According to r2SCAN, CoNi2PdGe4 (space group Pm) (on the lattice of CoPt2PdGe4) has a computed electronic band gap of 0.00 eV.
According to SCAN, β-UCdO4 ([001] axis strained uniaxially by +1.6%) has a computed electronic band gap of 2.32 eV.
According to AM05, CuCaAlSe3 (space group Cm, #8) has a computed electronic band gap of 0.81 eV.
At the HSE06 level, ordered MgSe0.125Te0.875 (space group Pmm2, #25) shows a computed electronic band gap of 3.05 eV.
According to vdW-DF-cx, HfNiSi3 (space group P2/m, #10) has a computed electronic band gap of 0.00 eV.
At the HSE06 level, CsRuO3 (space group R-3m, #166) shows a computed electronic band gap of 0.00 eV.
At the r2SCAN level, BaRh2Sn (space group P6_3/mmc, #194) shows a computed electronic band gap of 0.00 eV.
According to DD-RSH-CAM, α-O (space group C2/m, #12) (C2/c symmetry prior to optimization) has a computed electronic band gap of 11.25 eV.
At the sX-LDA level, AlB2P3 (space group P6_3mc, #186) shows a computed electronic band gap of 0.48 eV.
At the r2SCAN level, Cd2PbSiAs4 (space group I-42m, #121) shows a computed electronic band gap of 0.00 eV.
At the AM05 level, ZrTi2VC4 (space group C2/m) (-3.6% biaxial strain in the (001) plane) shows a computed electronic band gap of 0.00 eV.
As measured, unstrained In0.75Ga0.25As (alloy, F-43m) has a band gap of 0.57 eV (13 K, photoluminescence). According to HSE06, ordered In0.75Ga0.25As (space group I4/mmm, #139) (+1.6% biaxial strain parallel to (001)) has a computed electronic band gap of 0.00 eV.
At the PBEsol+SOC level, Nb3Co2RuSi3 (space group P3m1) shows a computed electronic band gap of 0.00 eV.
According to r2SCAN0, KInBr3 (space group R3) (on the lattice of KInCl3) has a computed electronic band gap of 2.55 eV.
According to SCAN0, ZnGaF5 (space group Immm, #71) ([100] axis strained uniaxially by +3%) has a computed electronic band gap of 7.53 eV.
According to optB88-vdW, Mn2Co4SiGe (space group P4/mmm) has a computed electronic band gap of 0.00 eV.
According to rev-vdW-DF2, SnSb2Te4 (space group R-3m, #166) ([1-100] axis strained uniaxially by -1.5%) (remark: doubtful: the gap is so narrow that the bands may be crossed or inverted) has a computed electronic band gap of 0.07 eV.
According to MN15, AgNaIn2Se4 (space group I-42m, #121) has a computed electronic band gap of 2.43 eV.
At the HSE06+D3 level, C6H6BIO2 (space group P-1, #2) shows a computed electronic band gap of 4.46 eV.
At the DSH level, C6H14O5 (space group C2, #5) (under 3 GPa) shows a computed electronic band gap of 10.07 eV.
At the TM level, Ir4NiCu (space group P3m1) (remark: doubtful: the cell isn't fully relaxed) shows a computed electronic band gap of 0.00 eV.
At the M06-SX level, C2H6Zn (space group P21/c) (at 2 GPa) shows a computed electronic band gap of 5.58 eV.
At the r2SCAN level, V5Ge (space group Cmmm, #65) (+0.75% biaxial strain parallel to (100)) shows a computed electronic band gap of 0.00 eV.
According to HSE06, Pb3MgS4 (space group P4/mmm, #123) ((001)-plane biaxial strain: +3%, cell clamped out of plane) has a computed electronic band gap of 0.99 eV.
Experimentally, LaSO (Cmce) has an optical gap of 2.56 eV (the onset of absorption within the sulphur pairs, at an unstated temperature, by diffuse reflectance, on a powder). At the evGW0@r2SCAN level, LaSO (space group Cmce, #64) (+3.6% [100]/[001] shear strain) shows a computed electronic band gap of 3.27 eV.
In the lab, unstrained BaO (Fm-3m) shows a band gap of 4.2 eV (single crystal). At the r2SCAN level, B8 BaO (-3% biaxial strain parallel to (10-10)) shows a computed electronic band gap of 2.81 eV.
At the r2SCAN level, ordered Hf0.125Ti0.875O2 (space group P1, #1) ([001] axis strained uniaxially by +1%) shows a computed electronic band gap of 2.81 eV.
According to r2SCAN, TiCo4Al3 (space group I4/mmm, #139) (under 3 GPa) has a computed electronic band gap of 0.00 eV.
At the PBEsol+DMFT level, MoSi2-type Ti2Pd shows a computed electronic band gap of 0.00 eV.
In experiments on unstrained SiC (4H, P63mc), the band gap is 3.25 eV (indirect). According to GW (G₀W₀@r2SCAN), SiC (space group P3m1) (+2% biaxial strain in the (11-20) plane, other dimensions held) has a computed electronic band gap of 2.63 eV.
At the HSE06 level, VCrGaC (space group P6_3mc, #186) shows a computed electronic band gap of 0.00 eV.
According to r2SCAN, Sn9Si7 (space group P3m1) (at 2 GPa) has a computed electronic band gap of 0.00 eV.